Computed values

B1WC run on tetragonal BiMgRb in P4/nmm, ε_biax = -0.75% in the (110) plane finished: calculated energy gap = 1.2 eV
PET-MAD-S 1.6 (machine-learned potential) run on tetragonal GaZrCa in P4/nmm finished: second-order elastic constant C44 = 31.53 GPa, ν (Hill average) = 0.288, vL (polycrystal) = 4.466 km/s, shear sound speed (polycrystalline) = 2.439 km/s, θD from elastic constants = 274.4 K
DFT-HSE06 run on tetragonal PtMgSrGe2 in I-4m2, ε_biax = +2.25% in the (001) plane finished: lowest optical-branch frequency at the BZ center (negative for an imaginary mode) = 61.81 cm⁻¹
DSH run on CsScGeBr6 in P312 finished: calculated energy gap = 5.5 eV
DFT-PBEsol run on tetragonal In3PtBa in I4mm finished: average volume per atom = 26 Å³/atom
DFT-r2SCAN run on rock-salt CaO finished: lattice parameter along the a axis = 4.795 Å, crystal density = 3.379 g cm⁻³, average nearest-neighbour interatomic distance = 2.397 Å, avg. distance from Ca to its 6 NNs = 2.397 Å [experiment: a = 4.8 Å (sodium chloride structure, 298 K), density 3.3 g/cm³ (lime, cubic)]
DFT-HSE06 run on tetragonal GeO2, uniaxial [001] strain of +1% finished: calculated energy gap = 3.6 eV [experiment: unstrained GeO2 (rutile, P42/mnm): band gap 4.6 eV (single crystal, spectroscopic ellipsometry)]
SevenNet-0 (machine-learned potential) run on hexagonal MoN in P63/mmc, ε_biax = -2.4% in the (11-20) plane finished: lowest optical-branch frequency at the BZ center (negative for an imaginary mode) = 86.88 cm⁻¹
HISS run on monoclinic SnCaKRbO4 in P2/m finished: calculated energy gap = 4.7 eV
r2SCAN+SOC run on Ti4Pd in I4/mmm finished: average volume per atom = 16 Å³/atom
rev-vdW-DF2 run on orthorhombic Al9WMo2 in Fmmm finished: D(E) averaged from about 0.4 eV below to about 0.4 eV above EF = 0.433 states/eV per atom
PET-OMat-S+D3(BJ) (machine-learned potential) run on rhombohedral Zr3S2Se4 in R3, uniaxial [0001] strain of -2% (remark: without LO-TO splitting) finished: highest optical phonon frequency at Γ = 308 cm⁻¹
r2SCAN+D3(BJ) run on trigonal TiHf2S3Se3 in P3m1 finished: electron effective mass = 0.99 m₀
DFT-r2SCAN run on monoclinic La2O3 in C2/m finished: Γ-point frequency of the computational cell's topmost phonon branch = 532.3 cm⁻¹
rVV10 run on TeSe3O8 in Ama2, -2% uniaxial strain along [010] finished: average volume per atom = 15 Å³/atom
PET-OMat-S (machine-learned potential) run on rhombohedral YRbTe2 in R-3m finished: average volume per atom = 38 Å³/atom
r2SCAN+D3(BJ) run on orthorhombic CuC2N3 in Cmcm finished: lowest optical-branch frequency at the BZ center (negative for an imaginary mode) = 14.40 cm⁻¹
DFT-r2SCAN run on monoclinic ordered GaP0.5Sb0.5 in Cm finished: calculated smallest direct gap = 0.722 eV
MACE-MPA-0 (machine-learned potential) run on antiperovskite SnSr3O, ε_biax = -2.4% in the (001) plane finished: lowest optical-branch frequency at the BZ center (negative for an imaginary mode) = 73.98 cm⁻¹
HSE12s run on trigonal ordered In0.5Al1.5NAs in P3m1, +1.2% [1-100]/[11-20] shear strain finished: D(E) averaged from about 0.2 eV below to about 0.2 eV above EF = 0.036 states/eV per atom, strain-induced change in total energy = 0.292 meV/atom, τ = 0.467 GPa
PBEsol+DMFT run on cubic MgRh2Li in Fm-3m finished: largest long-lived d-shell local moment in the paramagnetic state = 0.133 μB, maximum short-time (τ = 0) d-shell moment = 1.056 μB, mass enhancement m*/m = 1.283
rigid-ion Morse (force field) run on TiGeSi2O8 in Immm, +1.6% biaxial strain in the (001) plane finished: strain-induced change in total energy = 9.437 meV/atom, mean in-plane normal stress in the tension-positive convention = 10.06 GPa
PBEsol on HSE06 bands+SOC run on trigonal AlGa2N3 in P3m1, uniaxial [0001] strain of +2% finished: 300 K electron mobility averaged over x, y and z = 1485 cm²/Vs, μe along the stress axis at 300 K = 1584 cm²/Vs, mean transverse electron mobility (⊥ to the loading axis, 300 K) = 1436 cm²/Vs, μh (300 K, directional average) = 62.63 cm²/Vs, hole mobility parallel to the applied stress at 300 K = 13.01 cm²/Vs, mean transverse hole mobility μh (⊥ loading axis, T = 300 K) = 87.44 cm²/Vs
ωB97X run on beta-GaSe in P63/mmc, initial space group P63/mmc finished: calculated smallest direct gap = 6.063 eV [experiment: smallest direct gap 1.97 eV (powder, diffuse reflectance)]
SevenNet-l3i5 (machine-learned potential) run on Al5BiAs2Se3 in Pmm2 finished: average volume per atom = 27 Å³/atom
DFT-r2SCAN run on BeAg2SnTe4 in I-4 finished: directional harmonic mean hole mass ⟨1/mh*⟩⁻¹ = 0.256 m₀, Γ-point frequency of the computational cell's topmost phonon branch = 419.6 cm⁻¹
optB88-vdW run on orthorhombic ordered Cd0.5Mg0.5S0.5Se0.5 in Pmn21 (remark: doubtful: it includes the strain energy of another functional's geometry) finished: enthalpy of formation = -1.1 eV per atom
DFT (LDA) run on cubic CrC in Fm-3m (remark: without LO-TO splitting) finished: highest optical phonon frequency at Γ = 491 cm⁻¹
HSE12 run on monoclinic IrLa in C2/m finished: calculated energy gap = 0.0 eV
DFT-HSE06 run on monoclinic ZnBa2O2Br2 in C2/m finished: enthalpy of formation = -2.3 eV per atom
OFR2 run on trigonal CrWSi2C4 in P3m1 finished: calculated energy gap = 0.0 eV
DFT-HSE06 run on Na2H2S in C2/c finished: calculated energy gap = 4.7 eV